When Bi2O3 (β, tetragonal, P-421c) is measured, the band gap is 2.58 eV. According to r2SCAN, Bi2O3 (Fd-3m) has a calculated direct gap E_g^dir of 3.18 eV.
According to HSE06, Zr2N2Te (C2/c) has a calculated direct gap E_g^dir of 1.63 eV and a calculated E_gap with SO coupling of 1.45 eV.
According to HSE06, Zn2Pt3O8 (P4332) has a calculated direct gap E_g^dir of 2.48 eV.
According to HSE06, LuBi3O6 (I-42m) has a calculated direct gap E_g^dir of 3.41 eV.
Experimentally, Li2WO4 (R-3) has an optical gap of 3.5 eV (indirect allowed Tauc fit, UV-Vis Kubelka-Munk Tauc plot). According to HSE06, Li2WO4 (Fd-3m) has a calculated direct gap E_g^dir of 6.39 eV and a calculated E_gap with SO coupling of 6.35 eV.
According to r²SCAN+U+rVV10, T′-Pr2CuO4 (remark: 4f levels left out) has a calculated direct gap E_g^dir of 1.08 eV.
Experimentally, MgZnO2 (alloy, P63mc) has a band gap of 4.5 eV (film). At the HSE06 level, MgZnO2 (I41/amd) shows a calculated direct gap E_g^dir of 4.88 eV, a density ρ of 5.31 g/cm^3 and an energy above the convex hull of competing phases of 61 meV per atom.
According to HSE06, WMoSeS3 (Pnma) has a calculated direct gap E_g^dir of 2.03 eV and a calculated E_gap with SO coupling of 1.65 eV.
At the HSEsol level, In3AsSe3 (Cm) shows a calculated direct gap E_g^dir of 0.87 eV, a density ρ of 5.38 g/cm^3 and an energy above the convex hull of competing phases of 16 meV per atom.
At the HSE06 level, CsBa2Ta3O10 (P4/mmm) shows a calculated direct gap E_g^dir of 3.75 eV.
At the HSE06 level, Ag8MnIn7Te12Se3I (P1) shows a calculated direct gap E_g^dir of 1.07 eV.
According to HSE06, Zr3O5Cl2 (C2/m) has a calculated direct gap E_g^dir of 4.88 eV and a calculated E_gap with SO coupling of 4.86 eV.
According to HSE06, CsCdZn3Ga3Al2Te3Se9 (P1) has a calculated direct gap E_g^dir of 2.55 eV and a calculated E_gap with SO coupling of 2.41 eV.
When LaVO4 (monoclinic monazite, P21/c) is measured, the band gap is 3.5 eV (powder). According to HSE06, LaVO4 (I41/a) has a calculated direct gap E_g^dir of 4.80 eV and a calculated E_gap with SO coupling of 4.68 eV.
According to HSE06, Li2AgAs (Cmcm) has a calculated direct gap E_g^dir of 0.65 eV.
According to HSE06, Tl4Sr3O5 (P21/m) has a calculated direct gap E_g^dir of 2.74 eV, a calculated E_gap with SO coupling of 2.60 eV, a density ρ of 7.41 g/cm^3 and an energy above the convex hull of competing phases of 29 meV per atom.